Simulation summary

formula  symmetry  case  experiment  functional  remark  result
BaS5Sn2  Pccn  -  BaS5Sn2 (orthorhombic): band gap = 2.35 eV (single crystal, approximate value)  BEEF-vdW  -  calculated band gap 1.6 eV
B8Ce15N25  R-3c  -  a = 14.5, c = 21.155 Å (diffraction)  r²SCAN+rVV10  -  lattice constant a 14.133 Å; lattice constant c 20.873 Å
ErPt2 Laves phase  -  -  a = 7.575 Å (diffraction)  DFT-PBEsol  -  lattice constant a 7.554 Å
chalcopyrite As2GeZn  -  -  band gap = 1.16 eV (chalcopyrite)  optB86b-vdW  -  calculated band gap 0.0 eV
stannite-type CdCu2Se4Sn  -  -  a = 5.826 Å (tetragonal)  DFT-r2SCAN  -  lattice constant a 5.854 Å; lattice constant c 11.480 Å
A15 AuZr3  Pm-3n  -  volume = 20.64 Å³/atom (diffraction)  DFT-HSE06  -  volume 21 Å³ per atom
HgTe  F-43m  -  volume = 34.01 Å³/atom (diffraction)  r²SCANh  -  volume 35 Å³ per atom
rhombohedral LaAlO3  R-3c  -  volume = 11.05 Å³/atom (diffraction)  DFT (LDA)  -  volume 10 Å³ per atom
In6S7  P2_1/m  using the r²SCAN-relaxed structure  band gap = 0.93 eV (optical band-edge spectroscopy)  PBE0  -  calculated least direct gap 1.43 eV
pyrite-type PtSb2  Pa-3  -  smallest direct gap = 0.4 eV  DFT-HSE06  -  calculated least direct gap 0.31 eV
Laves phase Bi2Cs  Fd-3m  -  Debye temperature = 123 K (single crystal, calorimetric, low-temperature specific heat)  rev-vdW-DF2  -  longitudinal speed of sound 2.40 km/s; transverse speed of sound 1.21 km/s; Debye temperature 119 K
A15 Cr3Ga  -  -  -  revPBE  -  magnetic moment 0.0 μB per atom
orthorhombic PSi  Cmc2_1  based on the r²SCAN-rVV10 crystal structure  band gap = 1.71 eV  G0W0 from PBE  -  calculated least direct gap 2.09 eV
Bi2CdS4  C2/m  on the r2SCAN+rVV10 structure  -  CAM-B3LYP  -  calculated least direct gap 4.57 eV
hexagonal close-packed Ru  -  -  a = 2.706 Å (close-packed hexagonal, 298 K)  optB88-vdW  -  lattice constant a 2.724 Å; lattice constant c 4.295 Å
tetragonal Mo5Si3  -  -  -  AM05  -  magnetic moment 0.0 μB per atom
B3KO9Zn4  P2/c  -  volume = 12.70 Å³/atom (diffraction)  DFT-PBEsol  -  volume 13 Å³ per atom
C15 GdIr2  -  -  volume = 17.93 Å³/atom (diffraction)  PBE+D3  -  volume 18 Å³ per atom
NaH3Se2O6  P21/c  -  formation enthalpy = -1316.6 kJ/mol (single crystal, 298.15 K, solution/reaction calorimetry)  revPBE+D3  -  formation energy -1.0 eV per atom
AsClHg3S4  P6_3mc  -  -  B3LYP  it relaxed far from the starting structure  volume 30 Å³ per atom
Bi12O20Ti  I23  -  -  DFT-PBE  -  formation energy -1.4 eV per atom
Heusler GaMnRu2  Fm-3m  -  -  OFR2  -  formation energy -0.3 eV per atom
t-Na3S4Sb  -  -  -  SCAN  -  formation energy -0.9 eV per atom
As2Pt  Pa-3  using the r²SCAN-relaxed structure  band gap = 0.5 eV (ceramic, thermal gap, approximate, resistivity vs temperature)  DFT-HSE06  -  calculated band gap 0.6 eV
AlHO2  Pmn2_1  -  volume = 7.05 Å³/atom (diffraction)  HSE06+D3  -  volume 7 Å³ per atom
gillespite I (BaFeO10Si4)  -  -  bulk modulus = 62 GPa (gillespite I (tetragonal), single crystal, isothermal, static compression)  RPBE, Reuss's bound, as under hydrostatic pressure  -  bulk modulus 70 GPa
rutile-type F2Zn  -  -  C44 = 39.5 GPa, C66 = 80.7 GPa  DFT-r2SCAN  -  elastic constant C44 36.7 GPa; elastic constant C66 86.4 GPa
skutterudite CeOs4P12  -  -  -  r²SCAN+D4  -  isotropic shear modulus 133 GPa; isotropic Young's modulus 325 GPa; isotropic Poisson's ratio 0.220; elastic constant C11 375 GPa; elastic constant C12 102 GPa; elastic constant C13 102 GPa
monoclinic CuO  C2/c  -  -  DFT-PBE  -  magnetic moment 0.0 μB per atom
rock-salt LaP  Fm-3m  -  -  DFT-HSE06  -  calculated least direct gap 0.50 eV
alpha-NaO3V  C2/c  -  formation enthalpy = -1145.8 kJ/mol, or -2.3751 eV/atom (298 K)  rev-vdW-DF2  -  formation energy -2.4 eV per atom
Ni3Si  Pm-3m  -  a = 3.5 Å (L1_2)  r²SCAN+D3  -  lattice constant a 3.447 Å